CdZnSSe (space group I2<sub>1</sub>2<sub>1</sub>2<sub>1</sub>) was studied in PBE, where its average volume per atom equals 24.6 Å^3/atom.

Within rVV10, the (001) surface of beta-TaNO (space group P21/c) (10.3 Å film) (remark: doubtful: it includes the strain energy of another functional's geometry) is found to have a surface energy γ of 1.89 J m⁻².

Within PBE, Ga3P2As (space group I-4m2) is found to have a computed lowest direct bandgap of 1.407 eV.

Cu<sub>5</sub>PtNi<sub>2</sub>Co<sub>4</sub> (space group Pmm2) was studied in PBE, where its density of electronic states g(E) within roughly 0.4 eV on either side of the Fermi level equals 0.999 states/eV per atom, its spin polarization near E<sub>F</sub> equals -58.88 %, its maximum local spin moment equals 1.780 μB and its energy of mixing ΔE<sub>mix</sub> (reference states: Co<sub>4</sub>Ni<sub>3</sub>Cu<sub>5</sub> and Co<sub>4</sub>Pt<sub>3</sub>Cu<sub>5</sub>, both in space group Pmm2) equals -2.755 meV per atom.

Within PBEsol, Sc<sub>3</sub>Th (space group Pm-3m) is found to have a Voigt–Reuss–Hill shear modulus of 31.82 GPa, a modulus of elasticity (Hill average) of 80.32 GPa, a frequency of the highest optical mode at Γ in the computed cell of 190.1 cm-1, a Hill-averaged Poisson ratio of 0.262, a polycrystalline longitudinal sound velocity of 4.045 km s⁻¹ and a polycrystalline shear wave velocity of 2.297 km s⁻¹.

the MoW<sub>2</sub>Si<sub>6</sub>(001) surface (space group Fmmm) (slab thickness = 20.4 Å) was studied in PET-OMAD-S (machine-learned potential), where its surface energy γ equals 2.21 J m⁻².

Within HSE06, neutral V<sub>Si</sub> in ZrSiC<sub>2</sub> (space group R3m) (28-atom host supercell) is found to have a computed E<sub>LUMO</sub> − E<sub>HOMO</sub> of 0.000 eV, a total spin magnetic moment of the cell of 2 μB and a maximum local spin moment of 0.269 μB.

the tetragonal molybdenum digermanide(110) surface (slab thickness = 11.8 Å) was studied in PBEsol, where its density of electronic states g(E) within roughly 0.2 eV on either side of the Fermi level equals 0.689 states/eV per atom.

Sr6Ca3La5 (space group Pm) was studied in MS2, where its density of electronic states g(E) within roughly 0.4 eV on either side of the Fermi level equals 1.532 states/eV per atom.

Within PBE+D3(BJ), P substituting for Se (site 2 of 4) in TaW3Se8 (space group P-6m2) (12.5% P) is found to have an a of 3.314 Å, a unit-cell parameter c of 25.07 Å, a ⟨d⟩ from the doped site to its 3 NNs of 2.415 Å and a relative change in volume per atom of -1.742 %.

the VTiO<sub>4</sub>(010) surface (space group Cmmm) (slab thickness = 9.8 Å) was studied in AM05, where its electron work function equals 5.05 eV.

Neutral V<sub>Nb</sub> (site 2 of 2) in Nb<sub>3</sub>TaN<sub>4</sub> (space group Imm2) (32-atom supercell, referenced to the pure elements) was studied in PBEsol, where its energy of formation equals 2.21 eV.

N<sub>O</sub> (site 5 of 6) in Ga<sub>2</sub>Zn<sub>3</sub>O<sub>6</sub> (space group R3m) (doped with 16.7% nitrogen) was studied in PBE, where its computed largest gap near E<sub>F</sub> equals 0.339 eV and its computed E<sub>LUMO</sub> − E<sub>HOMO</sub> equals 0.000 eV.

Within r2SCAN, palladium (space group Fm-3m) is found to have a polycrystalline longitudinal sound velocity of 4.492 km s⁻¹, a polycrystalline shear wave velocity of 1.791 km s⁻¹ and a θ<sub>D</sub> from the mean sound velocity of 245.2 K. In the lab, it shows a longitudinal speed of sound of 4.599 km/s (298 K, quasi-isotropic), a transverse speed of sound of 1932 m/s (polycrystal, 293 K) and a Debye temperature of 274 K (bulk value).

Within EAM (force field), FeCoPt2 (space group Pmmm) is found to have an average volume per atom of 12.8 Å^3/atom.

Sc<sub>Mo</sub> (site 2 of 3) in Mo<sub>3</sub>WS<sub>8</sub> (space group P1) (site fraction 1/12) was studied in PBE+D3(BJ), where its computed largest gap near E<sub>F</sub> equals 0.413 eV and its computed E<sub>LUMO</sub> − E<sub>HOMO</sub> equals 0.000 eV.

A (0001) film of Ru (about 8 Å thick, with Fe for the outermost Ru) was studied in PBEsol, where its magnetic moment per atom equals 1.18 Bohr magnetons per atom.

Within r2SCAN, Zr<sub>Ti</sub> in Ti<sub>2</sub>HfN<sub>3</sub> (space group I4/mmm) (doped with 10% zirconium) is found to have a density of electronic states g(E) within roughly 0.4 eV on either side of the Fermi level of 0.362 states/eV per atom.

the Al<sub>3</sub>PAs<sub>2</sub>(100) surface (space group I-4m2) (slab thickness = 10.0 Å) was studied in r2SCAN+D3(BJ) (remark: doubtful: it includes the strain energy of another functional's geometry), where its surface energy γ equals 1.06 J m⁻².

wurtzite aluminium arsenide was studied in PBE (remark: doubtful: it includes the strain energy of another functional's geometry), where its ΔH<sub>f</sub> equals -0.48 eV/atom. Experimentally, AlAs (F-43m) has a formation enthalpy of -27.8 kcal/mol (298 K).

Within PBE, MoPt2-type Ni<sub>2</sub>V is found to have an average volume per atom of 11.5 Å^3/atom. Measurements on it find a volume of 11.57 Å³/atom (diffraction).

Nb<sub>Zr</sub> in Zr<sub>2</sub>HfSe<sub>6</sub> (space group P-3m1) (doped with 25% niobium) was studied in PBE+D3(BJ) (remark: doubtful), where its total spin magnetic moment of the cell equals 0.491 μB and its maximum local spin moment equals 0.362 μB.

the Co<sub>3</sub>La<sub>2</sub>(110) surface (space group Cmce) (slab thickness = 8.5 Å) was studied in PBEsol, where its electron work function equals 3.06 eV.

A free-standing 2D crystal of Pt<sub>2</sub>SSe<sub>3</sub> (space group Pm) (layer number N = 1) was studied in PBE, where its computed lowest direct bandgap equals 1.558 eV.